First-principles data

* tetragonal CuInSiSe₄ [I4̄]: DFT-r2SCAN mass density 4.91 g/cc, energy relative to competing phases 4 meV/atom, E_coh 3.55 eV atom⁻¹
* orthorhombic YRhGa [Pnma]: DFT-r2SCAN ΔEf -0.94 eV atom⁻¹
* rhombohedral NaInS₂ [R3̄m]: DFT-r2SCAN volume per atom 20.9 Å³ per atom [measured: volume 20.76 Å³/atom (diffraction)]
* monoclinic Ba₂FeO₄ [P2₁/c]: DFT-r2SCAN calculated minimum vertical gap between the valence and conduction bands 1.23 eV
* orthorhombic MgGaH₅ [Pnma]: r²SCAN+rVV10 magnetic moment 0.00 μ_B/atom
* NbMo3 [Fm-3m]: r²SCAN+rVV10 volume per atom 16.0 Å³ per atom
* rhombohedral ThSc₂Co₉(101̄4) slab [R3̄m]: DFT-r2SCAN vacuum work function 3.50 eV
* monoclinic PbCu₂O₂ [C2/c]: BSE on r²SCAN linear dichroism at the O 1s absorption edge 1.37 Mb, BSE depth of the lowest-energy O K-edge XAS peak below the CBM -0.9 eV
* SrRhBi [P21/c]: r²SCAN+rVV10 shear modulus μ 17 GPa, Young's modulus E 46 GPa
* monoclinic Sc₈RuAg₂(4 0 3̄) slab [C2/m]: DFT-r2SCAN vacuum work function 3.13 eV
* tetragonal MgNiAl₃(1 1 2) slab [P4/mmm], NSP calculation: DFT-r2SCAN surface energy γ 1.17 J/m2
* Zr₂TlC MAX phase(101̄2) slab: DFT-r2SCAN surface energy γ 1.87 J/m2
* monoclinic Ba₂Fe₃F₁₀ [P2₁/c]: r²SCAN+U magnetic moment 0.00 μ_B/atom
* Nb2Mn3Al [P63/mmc], wavelength: 633, thickness: 10: r²SCAN, from the optical spectrum plasma frequency ωp of the free electrons 1.70 eV
* orthorhombic Ta₂Si [Pnma]: r²SCAN+rVV10 hyperbolic window width ΔE 0.00 eV, CIELAB chroma C*ab 3, L* 78, a* -1, b* value 3, plasma energy (minimum over polarisation directions) 3.00 eV
* Tc2N [P63/mmc]: r²SCAN+rVV10, from the optical spectrum plasma frequency ωp of the free electrons 5.41 eV